First-principles data

Al₃Te₄ (#227); MACE-MPA-0 (machine-learned potential); aggregate compressional wave velocity V_P 3.990 km s⁻¹; polycrystalline transverse sound velocity 2.067 km s⁻¹; θ_D^el 226.1 K
Cs2TlNiF6 (Fm-3m); PET-OMat-S (machine-learned potential); aggregate compressional wave velocity V_P 3.656 km s⁻¹; polycrystalline transverse sound velocity 1.973 km s⁻¹; θ_D^el 248.8 K
Ge₆Hf₄Ni₇ (#229); PET-OMat-S (machine-learned potential); aggregate compressional wave velocity V_P 4.703 km s⁻¹; polycrystalline transverse sound velocity 2.275 km s⁻¹; θ_D^el 312.2 K
galena (PbS) (#225); DFT (LDA); aggregate compressional wave velocity V_P 3.749 km s⁻¹; polycrystalline transverse sound velocity 2.103 km s⁻¹; θ_D^el 238.8 K; vs expt.: longitudinal speed of sound = 3.649 km/s (295 K, Voigt-Reuss-Hill average of measured elastic constants), transverse speed of sound = 1910 m/s (NaCl type), Debye temperature = 227 K (cubic, single crystal)
cubic double perovskite AgBr₆Cs₂In; PET-OMat-S (machine-learned potential); aggregate compressional wave velocity V_P 2.711 km s⁻¹; polycrystalline transverse sound velocity 1.360 km s⁻¹; θ_D^el 138.5 K
GaP (#166); rSCAN; aggregate compressional wave velocity V_P 6.244 km s⁻¹; polycrystalline transverse sound velocity 3.713 km s⁻¹; θ_D^el 446.3 K; vs expt.: GaP (F-43m): longitudinal speed of sound = 6.3 km/s, transverse speed of sound = 3.75 km/s; GaP (zincblende, F-43m): Debye temperature = 450 K
Al4PAs3 (Pm); DFT-PBEsol; aggregate compressional wave velocity V_P 6.152 km s⁻¹; polycrystalline transverse sound velocity 3.410 km s⁻¹; θ_D^el 402.0 K
BaO₃Ti (#221), on the lattice of BaTaO3; PET-OMat-S (machine-learned potential); aggregate compressional wave velocity V_P 6.442 km s⁻¹; polycrystalline transverse sound velocity 3.900 km s⁻¹; θ_D^el 531.8 K; vs expt.: unstrained BaO3Ti (P4mm): longitudinal speed of sound = 5.5 km/s (sample density 5.6 g/cm3), transverse speed of sound = 2.9 km/s
anti-NiAs-type NNb; DFT (LDA); aggregate compressional wave velocity V_P 8.502 km s⁻¹; polycrystalline transverse sound velocity 4.866 km s⁻¹; θ_D^el 734.5 K; vs expt.: NNb (hexagonal epsilon-NNb, P63/mmc): longitudinal speed of sound = 8.77 km/s (ceramic, 300 K, ultrasonic interferometry), transverse speed of sound = 4.91 km/s (ceramic, 300 K, ultrasonic interferometry); NNb (phase not stated): Debye temperature = 309 K
rock-salt LaP (Fm-3m); PET-MAD-S 1.6 (machine-learned potential); aggregate compressional wave velocity V_P 5.261 km s⁻¹; polycrystalline transverse sound velocity 3.066 km s⁻¹; θ_D^el 336.1 K
SnSi2Ge3 (Cm), Cm order; GFN1-xTB (tight binding); aggregate compressional wave velocity V_P 5.087 km s⁻¹; polycrystalline transverse sound velocity 2.693 km s⁻¹; θ_D^el 308.7 K
CuFeMn₆ (#200); PET-OMat-S (machine-learned potential); aggregate compressional wave velocity V_P 5.305 km s⁻¹; polycrystalline transverse sound velocity 3.230 km s⁻¹; θ_D^el 475.4 K
AgAl₃ (#221); EAM (force field); aggregate compressional wave velocity V_P 5.320 km s⁻¹; polycrystalline transverse sound velocity 2.421 km s⁻¹; θ_D^el 317.9 K
CsI₆RbSn (#216); PET-OMat-S (machine-learned potential); aggregate compressional wave velocity V_P 1.870 km s⁻¹; polycrystalline transverse sound velocity 0.964 km s⁻¹; θ_D^el 88.59 K
ZrCd2 (Fd-3m); PET-OMat-S (machine-learned potential); aggregate compressional wave velocity V_P 4.169 km s⁻¹; polycrystalline transverse sound velocity 2.233 km s⁻¹; θ_D^el 266.4 K
BaSi₂ (#212); PET-OMat-S (machine-learned potential); aggregate compressional wave velocity V_P 4.426 km s⁻¹; polycrystalline transverse sound velocity 2.353 km s⁻¹; θ_D^el 264.6 K; vs expt.: BaSi2 (Pnma): longitudinal speed of sound = 4.1 km/s (measured sound velocity), Debye temperature = 260 K